Formula  Symmetry  Case  experiment  Theory  Remark  Ionization energy [eV]
ScPb2BiO6  P21/c  (010) surface, 11.7 Å film  -  HISS+SOC  -  6.9
RbZnP (rubidium zinc phosphide)  P6₃/mmc  (11-20) surface, 10.1 Å thick  -  r2SCAN+D4  -  3.6
BaTiNiAs₂ (barium titanium nickel arsenide)  -  (100)-oriented film, ~12 Å thick, outermost Ti replaced by Hf  -  HSE  doubtful  4.0
PtSnMoS₆ (platinum tin molybdenum sulfide)  P312  nanosheet, 1-layer-thick film  -  r2SCAN+rVV10  doubtful: the cells may differ in a second way, such as a distortion that only some of them made, so their differences needn't come from the stated change  6.1
In1 Sb1 Se3(1 0 0) surface  Pnma  5.0 Å thick  -  HSE  -  5.7
ordered WS₁.₅Se₀.₅  P2₁/m  nanosheet, 2 monolayers  -  HSEsol  -  5.4
Al1 As2 In3 Sb2(11-20) surface  P3m1  8.8 Å thick  -  DFT-LDA  -  5.0
Sn₂Se₃ (tin selenide)  Pnma  (0 0 1) surface, 21.4 Å thick  -  r²SCAN  -  5.3
GaAl2As3  Pmn21  (100) surface, 6.0 Å film  -  GGA-PBEsol  -  5.3
C₃NH₅Br  -  I-on-Br substitution in a sheet, 25% I-doped  -  TASK  doubtful  6.8
LaInO₃ (lanthanum indium oxide)  P6₃/mmc  (11-20) surface, 7.6 Å thick  -  TM  -  5.1
Cd1 Pb2 Se1 Te2(1 0 0) surface  C2/m  13.0 Å thick  -  DFT-LDA  -  4.8
RbNbS₃ (rubidium niobium sulfide)  Cmc2₁  (0 1 0) surface, 6.1 Å thick  -  optB88-vdW  -  4.5
B2 Ba2 Mn1 O6(0 1 0) surface  C2/m  8.0 Å thick  -  r2SCAN+rVV10  not the ground state  4.2
Ge3 O8 Zn2(1 0 0) surface  C2/m  4.8 Å thick  -  HSE  -  7.3
ordered PtS₁.₅Se₀.₅  -  nanosheet  -  r2SCAN+D3(BJ)  -  6.4
Al1 Au1 Br3 Cl1  -  nanosheet  -  GGA-PBEsol  doubtful  6.6
KTlO₂ (potassium thallium oxide)  R-3m  (11-20) surface, 6.9 Å thick  -  mBEEF  -  4.9
ZrWMoS₆ (zirconium tungsten molybdenum sulfide)  Cm  nanosheet, 1-layer-thick film  -  HSE06+D3  -  6.6
NaAcTe₂ (sodium actinium telluride)  -  (11-20)-oriented film, t_film ≈ 9 Å, surface ∥ parent {110}_cubic, outermost Ac → Bi  -  r²SCAN  -  5.3
In3Ga2AsSb4  Cm  (010) surface, 4.4 Å film  -  r²SCAN  -  5.1
SrZn₂P₂ (strontium zinc phosphide)  P-3m1  (11-20) surface, 6.1 Å thick  SrZn2P2 (P-3m1): ionisation energy = 5 eV (powder, photoelectron yield spectroscopy)  HLE16  -  4.9
Br1 F1 O1 Sn2(1 1 0) surface  Cmme  7.7 Å thick  -  HSE  -  5.6
In2Al3As5  Cm  (010) surface, 4.1 Å film  -  r²SCAN  -  5.7
KInTe₂ (potassium indium telluride)  I4/mcm  (1 0 0) surface, 4.3 Å thick  -  r²SCAN  -  5.7
rhombohedral BaBiO₃(11-20) surface  -  9.3 Å thick  -  HSE  -  5.5
Lu2Si2O7  P21/c  (010) surface, 10.6 Å film  -  vdW-DF2  -  7.1
FrLuS₂ (francium lutetium sulfide)  R-3m  (11-20) surface, 7.9 Å thick  -  sX-LDA  -  4.7
TlGaO₂ (thallium gallium oxide)  Ima2  (0 1 0) surface, 8.0 Å thick  -  HSE  -  4.9
B1 Cu1 Se2(0 1 0) surface  Pna2₁  11.0 Å thick  -  HLE16  -  6.7
P1 Si1  R-3m  nanosheet, 2 monolayers  -  rVV10  -  5.5
TlAsTe2  R3m  (11-20) surface, 10.4 Å film  -  optB88-vdW  -  4.7